MS-B86bl run on cubic ReO3 [Pm-3m], under uniaxial strain of +1.5% in the [111] direction finished: volume = 14 Å³ per atom [measured: unstrained ReO3 (Pm-3m): volume 13.02 Å³/atom (diffraction)]
rVV10 run on TlSiS3 [P-31m], +1.5% biaxial strain in the (0001) plane finished: energy relative to the unstrained cell = 3.309 meV/atom, mean in-plane stress, positive in tension = 1.485 GPa
PET-OMat-S (machine-learned potential) run on monoclinic ordered Sc0.5In0.5N [C2/m], uniaxial [001] strain of +2.4%, laterally clamped finished: energy relative to the unstrained cell = 6.532 meV/atom, uniaxial stress, positive in tension = 6.919 GPa
PBEsol+DMFT run on MoGe [P4/nmm] finished: largest lasting moment of a d shell in the paramagnet = 0.024 μB, largest instantaneous moment of a d shell = 1.738 μB, mass enhancement of the quasiparticles = 1.091
r2SCAN run on rhombohedral Al2Sc2Y3N7 [R-3m] finished: lattice constant a = 3.234 Å, lattice constant c = 55.02 Å, density = 5.085 g/cm³, mean distance to the nearest neighbour = 2.262 Å
PBEsol+D3 run on rhombohedral BSiPN4 [R3], +1.5% (10-10) biaxial strain finished: volume = 12 Å³ per atom
RPA@r2SCAN run on cubic ReHf [Pm-3m] finished: formation energy = -0.3 eV per atom
PBEsol run on tetragonal RuIr2MnV2 [I4mm] finished: density = 13.21 g/cm³, mean distance to the nearest neighbour = 2.560 Å, lattice constant a = 4.323 Å, lattice constant c = 17.28 Å, mean distance from Ru to its 14 nearest neighbours = 2.773 Å, mean distance from Ir to its 14 nearest neighbours = 2.768 Å
SevenNet-0 (machine-learned potential) run on triclinic AlTlCu2OSe3 [P1] finished: shear modulus (Hill average) = 14.31 GPa, Young's modulus (Hill average) = 39.42 GPa, Poisson's ratio (Hill average) = 0.377, longitudinal speed of sound in a polycrystal = 3.457 km/s, transverse speed of sound in a polycrystal = 1.535 km/s, elastic Debye temperature = 187.2 K
PBEsol run on tetragonal Ba2OTe [P4/nmm] finished: calculated smallest direct gap = 1.681 eV [measured: optical gap 3.0 eV (approximate value)]
HSE06 run on tetragonal MgSrS2 [P4/mmm] finished: density = 3.160 g/cm³, mean distance to the nearest neighbour = 2.844 Å, lattice constant a = 4.033 Å, lattice constant c = 5.688 Å, mean distance from the Sr site to its 6 nearest neighbours = 2.849 Å
PBEsol run on RbNaLi2Te2 [P4mm] (remark: doubtful) finished: lattice thermal conductivity along the c axis at 300 K = 0.536 W/(m K)
PBEsol run on tetragonal TlCs4F5 [I4] finished: volume = 25 Å³ per atom
PBEsol run on La3Ti3Al2C2 [Fmmm] finished: volume = 20 Å³ per atom
r2SCAN run on monoclinic Nb3Ta3As3Sb2P [C2], -1.5% (001) biaxial strain finished: volume = 18 Å³ per atom
HISS run on cubic SnCuScMg [F-43m], with the lattice vectors of MgScPdSn (remark: without LO-TO splitting) finished: highest zone-center phonon frequency = 224 cm⁻¹